With DFT (PBE), we obtain for a (11-20)-oriented slab of AuAg (~9 Å thick ({110} of the parent cubic lattice), outermost Ag replaced by Li) a density of states within about 0.2 eV of the Fermi level of 0.323 states/eV per atom.
Experimentally, LuN (Fm-3m) has a volume of 13.53 Å³/atom (diffraction). With DFT-LDA, we obtain for rock-salt LuN a volume of 12.7 Å³ per atom.
With LAK, we obtain for V_Sr (q = 0) in MgCu2-type SrAl2 (Fd-3m) (Al-rich limit, 24-atom supercell) (remark: doubtful: it includes the strain energy of another functional's geometry) a formation energy of 1.24 eV.
Calculations on Ta6SnSb (Pm-3) with r2SCAN meta-GGA (remark: doubtful) yield a density of states within about 0.4 eV of the Fermi level of 0.638 states/eV per atom.
With r2SCAN meta-GGA, we obtain for the (1 1 0) face of CsRbFCl (P4mm) (slab thickness = 12.6 Å) a calculated smallest direct gap of 5.347 eV.
Calculations on a sheet of SnSb2Se2Te2 (R3m) (1 layer) with PET-OMat-S+D3(BJ) (machine-learned potential) yield a formation energy of -0.19 eV per atom.
Calculations on the (100) surface of CdZnO2 (Pmn21) (6.8 Å film) with HSE06@PBE yield a calculated band gap of 2.41 eV.
Calculations on a neutral O interstitial in GaAlPAs (Pmm2) (32-atom cell, from the pure elements) with DFT-LDA (remark: doubtful: it includes the strain energy of another functional's geometry) yield a formation energy of -2.40 eV.
Experimentally, CdS (P63mc) has an electron affinity of 4.5 eV (n-type). Calculations on the (1 1 0) face of cubic CdS (F-43m) (slab thickness = 10.5 Å) with rSCAN yield an electron affinity of 4.40 eV.
In the lab, LiTaO3 (R3c) shows a static permittivity of 43 (trigonal, single crystal). With DFT (PBEsol), we obtain for LiNbO3-type LiTaO3 a static dielectric constant of 40.6.
With DFT-LDA, we obtain for a (311) film of Pd (about 10 Å thick, with Fe for the outermost Pd) a density of states within about 0.2 eV of the Fermi level of 1.214 states/eV per atom, a spin polarisation near the Fermi level of -44.45 % and a largest spin moment on one atom of 3.129 μB.
Calculations on V_As (q = 0) (site 3 of 7) in InGaAl5As7 (P1) (28 atoms/cell) with DFT (PBE) (remark: doubtful) yield a net spin moment of the cell of 0.164 μB and a largest spin moment on one atom of 0.023 μB.
With DFT (PBE), we obtain for WPt (Pmma) a lattice constant a of 4.513 Å, a lattice constant b of 2.760 Å, a lattice constant c of 4.987 Å, a density of 20.26 g/cm³, a mean distance to the nearest neighbour of 2.760 Å and a shortest distance between two atoms of 2.760 Å.
Calculations on the (1 0 0) face of CuGaS2 (Pmn21) (slab thickness = 5.7 Å) with r²SCAN+D3(BJ)-ATM yield a surface energy of 0.55 J/m².
With DFT (PBE), we obtain for the (11-20) face of Ni2Cu (P-3m1) (slab thickness = 3.8 Å) a spin polarisation near the Fermi level of -69.93 % and a largest spin moment on one atom of 0.708 μB.
When CrSiTe3 (R-3) is measured, the ordered moment is 2.8 μB (rhombohedral van der Waals layered, single crystal, for Cr, 2 K, isothermal magnetization). With r²SCAN+D3(BJ), we obtain for CrSiTe3 (R-3) a largest spin moment on one atom of 3.317 μB.
Calculations on the (11-20) surface of B2AlP2As (P3m1) (7.0 Å film) with DFT (PBEsol) yield an electron affinity of 4.70 eV.
With r2SCAN meta-GGA, we obtain for Ti_Sc in B2 ScAl (Pm-3m) (1 of 16 replaced) a lattice constant a of 3.359 Å, a mean distance from the doped site to its 8 nearest neighbours of 2.851 Å and a change in volume per atom of -1.123 %.
With PW91, we obtain for the (100) surface of Li2FeNiO4 (I-4m2) (3.9 Å film) a density of states within about 0.2 eV of the Fermi level of 0.512 states/eV per atom, a spin polarisation near the Fermi level of -23.89 % and a largest spin moment on one atom of 3.222 μB.
Calculations on the (1 0 0) face of ordered Sc0.6In0.4N (C2/m) (slab thickness = 4.7 Å) with PET-OMat-S (machine-learned potential) yield a surface energy of 2.10 J/m².
With DFT (PBE), we obtain for the (1 0 0) face of ordered PbS0.6Se0.4 (Imm2) (slab thickness = 8.6 Å) a calculated band gap of 1.33 eV.
With DFT (PBEsol), we obtain for the (010) surface of CdCoF4 (Cmmm) (6.9 Å film) an electron affinity of 5.44 eV.
Calculations on Ge3C (R3m) with DFT-LDA yield a lattice constant a of 3.575 Å, a lattice constant c of 18.11 Å, a density of 5.715 g/cm³, a mean distance to the nearest neighbour of 2.106 Å and a shortest distance between two atoms of 1.983 Å.
With DFT (PBEsol), we obtain for the (11-20) surface of CoPd (P-6m2) (6.6 Å film) a density of states within about 0.2 eV of the Fermi level of 1.338 states/eV per atom, a spin polarisation near the Fermi level of -73.62 % and a largest spin moment on one atom of 1.979 μB.
Calculations on the (100) surface of AuIn2 (P4/nmm) (3.5 Å film) with r²SCAN+rVV10 (remark: doubtful: it includes the strain energy of another functional's geometry) yield a surface energy of 0.66 J/m².
Calculations on V_Pt (q = 0) in a sheet of PtS2 (36-atom simulation cell, biaxially strained in-plane by +2%) with HSE06 hybrid DFT yield a calculated widest gap near the Fermi level of 1.447 eV and a calculated gap between filled and empty levels of 1.447 eV.
With rSCAN, we obtain for Au_Li (next to 6 Ag, 2 Li and 4 Sn) in Li3Ag3Sn2 (Pmmm) (1 of 12 replaced) a density of states within about 0.4 eV of the Fermi level of 0.282 states/eV per atom.
Calculations on the (1 1 0) face of SnSeS (Imma) (slab thickness = 10.6 Å) with r2SCAN meta-GGA yield a surface energy of 0.33 J/m².
Calculations on the (11-20) face of AlBNSb (P3m1) (slab thickness = 3.4 Å) with r²SCAN+rVV10 yield an electron affinity of 3.05 eV.
With r2SCAN meta-GGA, we obtain for Sn substituting for Ga in a sheet of GaTeCl (1 in 12) a substitution energy of 1.40 eV.
With DFT (PBEsol), we obtain for V_Na (q = 0) in Cs2NaCl3 (P-3m1) (24 atoms/cell) a mean outward shift of the defect site's first shell of neighbours of 0.208 Å and a largest shift of a host atom of 0.231 Å.
Calculations on a (11-20)-oriented slab of MoC (around 7 angstroms thick, outermost carbon swapped out for germanium) with DFT-LDA yield a density of states within about 0.2 eV of the Fermi level of 0.608 states/eV per atom.